Simulation summary

crystal; symmetry; system; functional; remark; result; expt.
Al₅Fe₆Mn(010); Cmmm, No. 65; slab thickness = 6.0 Å; DFT-PBEsol; -; net magnetization 0.9 μB/atom; -
V₂Ag₃LiK₂O₈; P-4, No. 81; -; DFT-HSE06; -; "calculated density 4.359 g/cc; mean nearest-neighbour distance 1.978 Å; cell length a 5.555 Å; c-axis length 7.883 Å; Ag–neighbour distance averaged over the 4 closest atoms 2.341 Å; Li–neighbour distance averaged over the 4 closest atoms 2.070 Å"; -
ZnCo₂Hf₂(010); Immm, No. 71; slab thickness = 10.3 Å; HSE12; -; mean density of states in a window of roughly ±0.2 eV centred on E_F 0.357 states/eV per atom; -
Al₄Au₃MgCa₂; C222, No. 21; In_Al (site 1 of 3), 1 in every 12 substituted; vdW-DF-cx; doubtful: it includes the strain energy of another functional's geometry; substitution energy 0.5 eV; -
ZnAuSrSi₂(100); I-4m2, No. 119; slab thickness = 6.4 Å; DFT-PBEsol; -; work function 3.9 eV; -
ScGe₃; Cmcm, No. 63; -; r²SCAN+SOC; -; mean density of states in a window of roughly ±0.4 eV centred on E_F 0.324 states/eV per atom; -
Cu₄SiGeTe₆; Cm, No. 8; -; HSEsol; -; calculated electronic band gap 0.0 eV; -
cupric oxide (CuO); P4₂/mmc, No. 131; Bi_Cu, 1 in every 16 substituted; DFT-r2SCAN; -; substitution energy 0.6 eV; -
In2Se; Cmcm; -; DFT-r2SCAN; -; mean atomic volume 27 Å³ per atom; -
Al₂CS; P-4m2, No. 115; Zn_Al, 1 in every 16 substituted; DFT-PBEsol; doubtful; substitution energy 2.4 eV; -
delafossite silver gallium oxide; R-3m, No. 166; Fe_Ga, 1 in every 13 substituted; evGW@r²SCAN; -; "calculated largest eigenvalue gap in the neighborhood of the Fermi level 2.541 eV; calculated energy separation between the highest filled and lowest empty states 2.541 eV"; undoped AgGaO2 (R-3m): optical gap = 2.4 eV (powder, optical onset)
Ni5Sb2; P-1; -; r²SCAN+rVV10+SOC; -; mean density of states in a window of roughly ±0.4 eV centred on E_F 0.719 states/eV per atom; -